[PBE+D3(BJ)] In6AlN3Sb4 (Cm), at 0.5 GPa: density of electronic states g(E) within roughly 0.4 eV on either side of the Fermi level = 0.247 states/eV per atom
[optB88-vdW] SnGeSi2O8 (Cmmm, No. 65): harmonic mean of the directional hole effective masses = 1.463 m₀
[DFT (PBEsol)] Ga2InScO6 (R3, No. 146), R3-ordered, unlike-pair fraction 100%: volume = 10.8 Å3/atom
[HSE06@PBE] GaInO3 II, ε_biax = -4.5% in the (11-20) plane: calculated minimum direct energy gap = 3.920 eV [experiment: unstrained GaInO3 (β-Ga2O3 type, C2/m): band gap = 3.3 eV (approximate)]
[r2SCAN+D3(BJ)] Ga2CS (R3m, No. 160) (remark: without LO-TO splitting): ω_max(Γ) = 664 1/cm
[WC+SOC] rock-salt NbC (Fm-3m): density of electronic states g(E) within roughly 0.2 eV on either side of the Fermi level = 0.365 states/eV per atom, average vF = 8.021 10⁵ m/s
[DFT (PBE)] B3Ta3N8 (Pm, No. 6): ⟨dNN⟩ (Ta site, 4-fold coordination) = 1.959 Å
[r2SCAN meta-GGA] CoPt2Fe (P4/mmm, No. 123): calculated band-gap energy = 0.00 eV
[DFT (PBE)] Cr8Ti2ZrHf (P3m1, No. 156), lattice fixed to that of HfZrTi2W8 (remark: doubtful): mean distance to the closest neighbouring atom = 2.759 Å, average distance from the Cr site to the atoms in its nearest-neighbour shell = 2.870 Å
[MACE-MPA-0 (machine-learned potential)] Ag3Ca3PAs2 (P-6, No. 174), ε_biax = -2.4% in the (0001) plane: volume = 20.7 Å3/atom
[PET-OMat-S (machine-learned potential)] GaCuO2 (P63/mmc, No. 194), lattice fixed to that of CuInO2 (remark: without LO-TO splitting): ω_max(Γ) = 571 1/cm [experiment: unstrained GaCuO2 (rhombohedral delafossite, R-3m): highest zone-centre phonon = 729 cm⁻¹ (Raman spectroscopy)]
[DFT (PBEsol)] Ni2PdCo (C2/m, No. 12), under uniaxial strain of -1% in the [100] direction: density of electronic states g(E) within roughly 0.2 eV on either side of the Fermi level = 1.191 states/eV per atom, average vF = 2.652 10⁵ m/s, degree of spin polarisation around EF = -74.37 %, max. atomic spin moment ms = 1.809 μ_B, strain energy per atom = 1.160 meV/atom, uniaxial stress (+ tensile, − compressive) = -3.094 GPa
[DFT (PBEsol)] AlGaMnSe4, free-standing 2D crystal: magnetic moment per atom = 0.64 μB/atom
[DFT (PBEsol)] Zn3SeTe2 (P3m1, No. 156): ΔHf = -0.46 eV per atom
[SevenNet-0+D3(BJ) (machine-learned potential)] Al3Ga3N2P4 (Cm, No. 8), ε_biax = +1.6% in the (010) plane: strain energy per atom = 3.662 meV/atom, average in-plane stress (tensile positive) = 2.124 GPa
[DFT-LDA] Hg6Se5Te (R3, No. 146): ΔHf = -0.17 eV per atom
[DFT (PBE)] Ag2CuAl (P3m1): density of electronic states g(E) within roughly 0.2 eV on either side of the Fermi level = 0.208 states/eV per atom, average vF = 10.29 10⁵ m/s
[DFT (PBEsol)] AlInO3 (R3c, No. 161), ε_biax = +2% in the (0001) plane: harmonic mean of the directional hole effective masses = 1.997 m₀, strain energy per atom = 10.93 meV/atom, average in-plane stress (tensile positive) = 8.671 GPa
[DFT (PBEsol)] Al2PAs (P3m1, No. 156), ε_biax = -3% in the (11-20) plane: electron effective mass = 0.34 m₀
[PBE+D3] GaInSb2 (P3m1, No. 156), under uniaxial strain of +1% in the [11-20] direction: volume = 33.0 Å3/atom
[DFT (PBEsol)] YLa5O9 (Cm, No. 8), ε_biax = -2.4% in the (010) plane: electron effective mass = 1.32 m₀
[rev-vdW-DF2] alpha-GeSe (Pnma, No. 62), under uniaxial strain of -4.5% in the [001] direction: electron effective mass = 0.23 m₀
[PBE+D3(BJ)] As2P5I3 (Cm, No. 8): ⟨dNN⟩ (I site, 2-fold coordination) = 2.985 Å
[DFT (PBE)] SbNbO4 (Cmmm, No. 65) (remark: doubtful: it includes the strain energy of another functional's geometry): ΔHf = -1.80 eV per atom